Simulation summary

Q: What does r²SCAN give for ScIn3S6 (scandium indium sulfide) in R-3 (+1% biaxial strain in the (10-10) plane)?
A: The lattice parameter a is 6.542 Å, the lattice parameter c is 35.69 Å, the mass density is 4.341 g/cc, the mean NN distance is 2.566 Å, the min. Sc–1NN distance is 2.568 Å and the d_max from Sc to its first coordination shell is 2.628 Å.

Task: estimate the HSE06 result for Y2Ni2O7 (yttrium nickel oxide) in Fd-3m.
Answer: lattice parameter a 9.763 Å, mass density 5.814 g/cc and mean NN distance 1.947 Å

Q: What does HSE06 give for SrCaNi4F12 (strontium calcium nickel fluoride) in C2/m (+2% biaxial strain in the (001) plane)?
A: The lattice parameter a is 11.66 Å, the lattice parameter b is 9.287 Å, the lattice parameter c is 5.167 Å, the mass density is 3.967 g/cc, the mean NN distance is 2.050 Å and the min. F–1NN distance is 1.998 Å.

Experimentally, C2H8FN4O4P (Cc) has a = 6.657, b = 6.995, c = 16.288 Å (single crystal, 119.8 K, single-crystal X-ray diffraction, on the paper's own axes).
Q: What does HSE06+D3 give for C2H8FN4O4P in Cc?
A: The lattice parameter a is 6.554 Å, the lattice parameter b is 6.968 Å, the lattice parameter c is 16.27 Å, the mass density is 1.821 g/cc, the mean NN distance is 1.151 Å and the cell angle beta (conventional cell) is 97.36 °.

Task: estimate the r²SCAN result for Ta2NbW8 in C2/m.
Answer: lattice parameter a 16.34 Å, lattice parameter b 3.195 Å, lattice parameter c 7.175 Å, mass density 17.70 g/cc, mean NN distance 2.756 Å and cell angle beta (conventional cell) 105.3 °

Q: What does r²SCAN give for ordered Zr0.5Ti2.5S4 in Cmmm?
A: The lattice parameter a is 7.003 Å, the lattice parameter b is 9.745 Å, the lattice parameter c is 7.036 Å, the mass density is 4.061 g/cc, the mean NN distance is 2.455 Å and the min. Ti–1NN distance is 2.430 Å.

Q: What does r²SCAN give for CsRbNa2Cd2O4 in C2 (+1.2% biaxial strain in the (001) plane)?
A: The lattice parameter a is 7.353 Å, the lattice parameter b is 10.41 Å, the lattice parameter c is 6.118 Å, the mass density is 4.884 g/cc, the mean NN distance is 2.416 Å and the min. Cd–1NN distance is 2.223 Å.

Q: What does r2SCAN+D3(BJ) give for Sb3 Te4 in R-3m?
A: The lattice parameter a is 4.441 Å, the lattice parameter c is 39.27 Å, the mass density is 6.502 g/cc, the mean NN distance is 3.048 Å, the min. Te–1NN distance is 3.008 Å and the d_max from Te to its first coordination shell is 3.209 Å.

Task: estimate the HSE06+D3 result for C4Br4S3 in P-1 (+1.5% biaxial strain in the (010) plane).
Answer: lattice parameter a 8.258 Å, lattice parameter b 8.301 Å, lattice parameter c 9.285 Å, mass density 2.742 g/cc, mean NN distance 1.706 Å and min. Br–1NN distance 1.849 Å

Task: estimate the HSE06 result for Ca2LaTaO6 (calcium lanthanum tantalum oxide) in R-3.
Answer: lattice parameter a 5.919 Å, lattice parameter c 14.27 Å, mass density 5.706 g/cc and mean NN distance 2.104 Å

Task: estimate the r²SCAN result for intermetallic Ru6In5Sn in Cmmm (-1% biaxial strain in the (001) plane).
Answer: lattice parameter a 4.488 Å, lattice parameter b 13.47 Å, lattice parameter c 6.479 Å, mass density 11.02 g/cc, mean NN distance 2.747 Å and min. Sn–1NN distance 2.735 Å

Task: estimate the HSE06+D3 result for Al1 In2 Se2 Te1 in Cm.
Answer: lattice parameter a 20.96 Å, lattice parameter b 4.026 Å, lattice parameter c 9.003 Å, mass density 4.917 g/cc, mean NN distance 2.615 Å and cell angle beta (conventional cell) 105.4 °